Computed values

At the optB86b-vdW level, CuO (cupric oxide) (P42/mmc) (+0.75% biaxial strain in the (110) plane) shows a calculated bandgap of 0.00 eV. At the DFT (LDA) level, CuP2Si (I-42d) shows a density of states within about 0.2 eV of the Fermi energy of 0.544 states/eV per atom. At the DFT (LDA) level, GeNb2Se2 (R-3m) (-3.6% uniaxial strain along [1-100]) (remark: doubtful: the average over energy may be far from the value at the Fermi level itself, and can even change the other way) shows a density of states within about 0.2 eV of the Fermi energy of 0.584 states/eV per atom. According to r2SCAN+D3(BJ), AsGa3N5Sb3 (P3m1) (+1% biaxial strain in the (0001) plane, other dimensions held) has a density of states within about 0.4 eV of the Fermi energy of 0.212 states/eV per atom, a total energy per atom referenced to zero strain of 2.457 meV/atom and a mean in-plane stress σ_∥ (positive = tensile) of 2.509 GPa. At the GLLB-SC level, Co8P8Se3Te5 (P1) (-3% biaxial strain in the (001) plane) shows a calculated min. direct gap of 0.713 eV. At the hybrid DFT (HSE06) level, CoRh5 (P-3m1) (+1% biaxial strain in the (0001) plane, other dimensions held) shows a calculated bandgap of 0.00 eV. According to DFT (PBEsol), TaC (tantalum carbide) (P63/mmc) has a density of states within about 0.2 eV of the Fermi energy of 0.404 states/eV per atom and a ⟨v_F⟩ of 6.606 10⁵ m/s. At the DFT (r2SCAN) level, Pt2Ni3Al5 (C2/m) (+1.5% biaxial strain in the (001) plane) shows a cell volume per atom of 13.1 A^3/atom. According to DFT (PBEsol), Fe4NiPt3 (I4/mmm) has a formation energy per atom of -0.16 eV atom⁻¹. At the DFT (LDA) level, Ga2In2PSb3 (P3m1) shows a cell volume per atom of 28.9 A^3/atom. According to PET-OMat-S+D3(BJ) (machine-learned potential), AgF2H (R-3m) (+2% biaxial strain in the (0001) plane) has a total energy per atom referenced to zero strain of 0.972 meV/atom and a mean in-plane stress σ_∥ (positive = tensile) of 0.487 GPa. According to DFT (r2SCAN), Cd3O8P2 (P-1) (on the lattice of Cu3P2O8) (remark: doubtful: a control may not isolate what it is meant to, or may not be quite as described) has a calculated min. direct gap of 3.416 eV. At the MACE-MPA-0 (machine-learned potential) level, Nb4Ti (I4/m) shows a cell volume per atom of 18.1 A^3/atom. At the r2SCAN+D3(BJ)-ATM level, hexaiodobenzene (C6I6) (-2.25% biaxial strain in the (001) plane, other dimensions held) shows an electron effective mass of 0.63 m_0. At the r2SCAN-L level, Ga2Hf2IrPd2Rh (P-4m2) shows a reflectivity R(λ = 589 nm) of 39.11 %, a RI at 589 nm of 3.121, a k (589 nm) of 1.876, a RI at 193 nm of 1.610 and a k (193 nm) of 2.385. At the hybrid DFT (HSE06) level, In4N3P (Cm) (remark: doubtful: it includes the strain energy of another functional's geometry) shows a relative energy E_rel (reference: Pm ordering) of -0.503 meV/atom. According to DFT (PBEsol), SmLa2O4Cl (P4/mmm) has a density of states within about 0.2 eV of the Fermi energy of 0.750 states/eV per atom, a spin polarization near the Fermi level of 100 % and a largest atomic spin magnetic moment of 4.978 μ_B. According to r2SCAN+D3(BJ), GeH4 (germane) (I-43m) has a formation energy per atom of 0.11 eV atom⁻¹. At the SOGGA level, BiLaO6Pb2 (C2/m) shows a transverse sound velocity v_t of the polycrystalline aggregate of 2.074 km s⁻¹ and an elastic-constant Debye temperature T_D of 273.3 K. According to DFT (r2SCAN), LaSc2Si4 (Immm) (-1% biaxial strain in the (001) plane) has a calculated bandgap of 0.00 eV. According to DFT (r2SCAN), Co4IrTa (F-43m) (-0.75% biaxial strain in the (001) plane) (remark: doubtful) has a cell volume per atom of 12.2 A^3/atom. According to BEEF-vdW, FeRhZr2 (Cmmm) has a formation energy per atom of -0.50 eV atom⁻¹. At the DFT (r2SCAN) level, FeIr3 (P63/mmc) (remark: not the ground state) shows a total magnetic moment per atom of 0.83 Bohr magnetons per atom. According to EAM (force field), Fe12Co3Ni (Pm-3m) has a cell volume per atom of 11.6 A^3/atom. At the DFT (PBEsol) level, In2MgPd4Sm (R-3m) shows a density of states within about 0.2 eV of the Fermi energy of 1.587 states/eV per atom, a spin polarization near the Fermi level of 71.87 % and a largest atomic spin magnetic moment of 5.353 μ_B. At the PET-OMAD-S (machine-learned potential) level, ScTaP2 (P4/mmm) shows a formation energy per atom of -1.07 eV atom⁻¹. At the HSE06+D3 level, Sb2Se2Te (R-3m) (+2% uniaxial strain along [0001]) shows a calculated min. direct gap of 0.972 eV, a total energy per atom referenced to zero strain of 0.665 meV/atom and a longitudinal stress in uniaxial tension (+) or compression (−) of 0.409 GPa. According to DFT (r2SCAN), Cd2Ni3Pt3 (Pmmm) has a total magnetic moment per atom of 0.32 Bohr magnetons per atom. According to HSE12s, Nb2Ir2GaBi (I-42d) has an electron effective mass of 0.29 m_0. At the PBEsol+SOC level, AlO6ScY2 (R-3) shows a calculated bandgap of 4.30 eV. At the GW (G0W0@PBE) level, MgTe (magnesium telluride) (F-43m) shows a calculated bandgap of 3.71 eV. Experiment gives it a band gap of 3.5 eV (quoted in the Experimental column of Table 1). At the ωB97X level, CdHgS2 (R3m) (+1.5% biaxial strain in the (10-10) plane) shows a calculated bandgap of 5.40 eV.